compound  symmetry  case  measured  method  remark  result
TlCrF<sub>6</sub>  #148  -  -  HISS  -  theoretical band gap 5.28 eV
CuCrTe<sub>2</sub>  #8  -  -  r2SCAN  not the ground state  density 6.461 g/cm³; mean distance to the nearest neighbour 2.585 Å; lattice constant a 7.010 Å; lattice constant b 4.071 Å; lattice constant c 7.085 Å; β of the conventional cell 109.5 °
Ba<sub>2</sub>CaUO<sub>6</sub>  #225  -  Ba2CaUO6 (perovskite type): formation enthalpy -3295.8 kJ/mol (298.15 K, solution calorimetry)  MACE-MPA-0 (machine-learned potential)  -  energy of formation -3.26 eV/atom
Mg<sub>5</sub>ZnSTe<sub>5</sub>  #156  -  -  r²SCAN+SOC  -  energy of formation -1.03 eV/atom
SrAgGe<sub>3</sub>  #107  -  -  HSE06  without LO-TO splitting  top optical phonon 218 cm-1
W3Co3Al2  R32  -  -  MACE-MPA-0 (machine-learned potential)  without LO-TO splitting  top optical phonon 299 cm-1
A15 Mo3Pt  Pm-3n  -  -  PET-OMat-S (machine-learned potential)  -  energy of formation -0.13 eV/atom
CsSnF<sub>3</sub>  #161  -  -  LAK  -  energy of formation -2.79 eV/atom
cubic NbC  -  -  -  MS2  -  density of states within about 0.2 eV of the Fermi level 0.351 states/eV per atom; mean Fermi velocity 8.398 10⁵ m/s
TaW<sub>4</sub>ZrN<sub>6</sub>  #187  on the lattice of TaW4MoN6  -  r2SCAN  -  mean distance to the nearest neighbour 2.172 Å; mean distance from the Zr site to its 6 nearest neighbours 2.337 Å
Y<sub>2</sub>SiO<sub>5</sub>  #62  -  Y2SiO5 (C2/c): optical gap 6.69 eV (8 K)  r2SCAN  -  theoretical smallest direct gap 5.114 eV
ordered HgSnSe<sub>0.5</sub>Te<sub>1.5</sub>  #12  on the lattice of Pb2Sn2SeTe3  -  vdW-DF3-opt1  -  density of states within about 0.2 eV of the Fermi level 0.422 states/eV per atom
tetragonal AgGaS<sub>2</sub>  -  +3.6% biaxial strain in the (100) plane  unstrained AgGaS2 (I-42d): band gap 2.62 eV (298 K)  r²SCAN0  -  theoretical smallest direct gap 3.091 eV; median energy of the optical transitions 7.899 eV
Ba<sub>2</sub>HgBi<sub>2</sub>  #72  -  -  SevenNet-l3i5 (machine-learned potential)  without LO-TO splitting  top optical phonon 92 cm-1
Hf<sub>2</sub>ZrGe<sub>2</sub>  #127  -  -  PBEsol  -  volume 18.5 Å³/atom
C<sub>6</sub>H<sub>18</sub>Cl<sub>4</sub>P<sub>2</sub>Si  #14  at 1 GPa  -  HSE06+D3  -  longest distance from H to its first shell of neighbours 1.091 Å; change in volume -6.540 %